DFT results

Crystal	Symmetry	Case	Method	Result	expt.
Ni1 O3 Pt3 S5 Sr1	Cm, #8	-	r2SCAN	ρ 5.994 g/cm^3; mean nearest-neighbor separation 2.197 angstrom; length of lattice vector a 11.45 angstrom; unit cell dimension b 6.708 angstrom; cell parameter along the c axis 8.297 angstrom; conventional unit-cell parameter β 125.2 degrees	-
Cr2 Cu2 S5 Sr2 Te1	Pm, #6	in the unit cell of Ba$_{2}$Cu$_{2}$Cr$_{2}$TeS$_{5}$	PET-OMat-S (machine-learned potential)	incompressibility 38 GPa	-
Hg1 Pb5 S6	C2/m, #12	-	HSE06	mean atomic volume 26 Å³/atom	-
C$_{5}$H$_{3}$I$_{2}$N	Fmm2, #42	pressure: 1 GPa	r²SCAN+D3(BJ)	mean atomic volume 15 Å³/atom	C5H3I2N (Fmm2) at ambient pressure: volume = 16.30 Å³/atom (148 K, diffraction)
vanadium arsenide	I4$_{1}$md, #109	-	rev-vdW-DF2	formation energy -0.5 eV/atom	-
Co2 Cu1 Sn2	Pmma, #51	under biaxial strain of +1.6% in the (100) plane	r2SCAN	DOS within ~0.2 eV of E$_{F}$ 0.497 states/eV per atom; electron spin polarization in an energy window around E$_{F}$ -12.49 %; max. atomic spin moment m$_{s}$ 0.993 Bohr magnetons	-
Al1 In1 Mn2	P4/mmm, #123	-	HSE03	DOS within ~0.2 eV of E$_{F}$ 0.455 states/eV per atom; electron spin polarization in an energy window around E$_{F}$ -57.37 %	-
Cs3RhClF5	Cm	-	HSE06	calculated E$_{gap}$ 4.2 eV	-
BaTi2GaO6	Cm	-	SevenNet-l3i5 (machine-learned potential)	G$_{VRH}$ 49.54 GPa; VRH Young's modulus 129.8 GPa; Voigt-Reuss-Hill Poisson ratio ν$_{VRH}$ 0.310; longitudinal sound velocity v$_{l}$ (polycrystalline) 5.685 km s⁻¹; polycrystalline transverse sound velocity 2.985 km s⁻¹; Debye temperature derived from elastic moduli 435.2 K	-
C1 Ge1 Si8	R3m, #160	uniaxial strain ∥ [11$\bar{2}$0]: -4.5%, transverse dimensions constant	SCAN	DOS within ~0.2 eV of E$_{F}$ 0.070 states/eV per atom	-
Cu2 Se3 Si1	Cm, #8	Imm2 atomic arrangement	r2SCAN	total energy with respect to the Cc-ordered phase 8.223 meV atom⁻¹	-
F1 O2 Rb1 Se1	P2$_{1}$/m, #11	-	HSE06	shortest F–X distance (X in the first shell) 1.863 angstrom; longest F bond length in the first coordination shell 1.863 angstrom	-